- scheelite-type KTcO₄ [#88], +1.6% isotropic strain within the (001) plane: DFT-PBEsol electron effective mass m* 2.61 m_e
- NaBrF₆ [#166]: DFT-r2SCAN (remark: doubtful) electron effective mass m* 2.62 m_e
- SrAu₂GeTe₄ [#23]: SevenNet-l3i5 (machine-learned potential) (remark: doubtful: it relaxed to a cell whose proportions differ from the given one's by over 8%) isotropic shear modulus μ (Hill approximation) 5.04 GPa, Young's modulus (Voigt–Reuss–Hill average) 14.01 GPa, Poisson's ratio (Hill) 0.389, polycrystalline longitudinal sound velocity 2.022 km s⁻¹, polycrystalline transverse sound velocity 0.863 km s⁻¹, Debye temperature from elastic wave velocities 90.87 K
- C4H10N2O4 [P212121], -1.5% biaxial strain in the (001) plane: EV93 electron effective mass m* 3.42 m_e
- Fe₁₃Ni [#38], +0.75% isotropic strain within the (100) plane: DFT-PBEsol (remark: doubtful) mean density of states in a window of roughly ±0.4 eV centred on EF 1.201 states/eV per atom, DOS spin polarization near EF 4.93 %, maximum atom-resolved spin moment 1.659 Bohr magnetons, strain energy per atom 2.223 meV per atom, average in-plane stress (σxx + σyy)/2 (tensile > 0) 4.559 GPa
- SrCa₃SiGe [#8]: DFT-HSE06 calculated E_gap 0.8 eV
- Cr₃NbHf₂N₆ [#156]: DFT-r2SCAN mean density of states in a window of roughly ±0.4 eV centred on EF 0.242 states/eV per atom, DOS spin polarization near EF -18.23 %, maximum atom-resolved spin moment 2.516 Bohr magnetons
- Bi₂Te₃O₁₀ [#15]: DFT-r2SCAN volume 16 Å³ per atom
- Co₃RuNi₄Si₄ [#2]: DFT (LDA) mean density of states in a window of roughly ±0.4 eV centred on EF 0.786 states/eV per atom
- AlBi₃Mo₄N₁₂ [#5]: PET-OMAD-S (machine-learned potential) volume 14 Å³ per atom
- C₄H₆I₂N₂Zn [#63], external pressure of 4 GPa: r2SCAN+D3(BJ) volume 14 Å³ per atom; vs expt.: C4H6I2N2Zn (Cmcm) at ambient pressure: volume = 17.37 Å³/atom (220 K, diffraction)
- PdSe [#194]: DFT-HSE06 volume 18 Å³ per atom; vs expt.: PdSe (P42/mbc): volume = 19.50 Å³/atom (153 K, diffraction)
- MgIrSn₂ [#63], [001] axis strained uniaxially by +1.5%: DFT-r2SCAN unit-cell edge length a 4.064 Å, b lattice parameter 9.809 Å, c 8.239 Å, volumetric mass density 9.180 g/cm3, average nearest-neighbor distance 2.753 Å, minimum first-shell distance around Ir 2.734 Å
- Sc₂PdAg [#225]: WC frequency of the lowest Γ-point optical mode (negative values denote imaginary frequencies) 80.10 cm^-1
- KMg4PAs2 [P4/mmm]: DFT-r2SCAN hole eff. mass (directional harmonic avg.) 0.648 m_e
- La₂Y₄Li₅Cd [#139]: vdW-DF2 (remark: doubtful: it includes the strain energy of another functional's geometry) ΔEf 0.0 eV per atom
- RhCuPt₃ [#107]: DFT-PBEsol calculated E_gap 0.0 eV
- B2 RhAl [Pm-3m], +1.5% biaxial strain in the (001) plane: DFT-HSE06 calculated E_gap 0.0 eV
- PdCuSn₆ [#148]: HSE12 volume 24 Å³ per atom
- Sb₃Se₃O [#176]: SG4 volume 25 Å³ per atom
- Na₂SeO₄ [#63], +1.5% uniaxial deformation along [010], cell otherwise fixed: DFT-PBEsol electron effective mass m* 0.55 m_e
- CuAl8 [I4/mmm]: PET-OMat-S (machine-learned potential) C44 27.55 GPa, Poisson's ratio (Hill) 0.348, polycrystalline longitudinal sound velocity 5.925 km s⁻¹, polycrystalline transverse sound velocity 2.863 km s⁻¹, Debye temperature from elastic wave velocities 381.8 K
- PbZn₄Te₅ [#119]: DFT-PBEsol calculated minimum direct band gap 1.199 eV
- Na₂ZnSiSe₄ [#82], external pressure of 2 GPa: CAM-B3LYP calculated minimum direct band gap 5.951 eV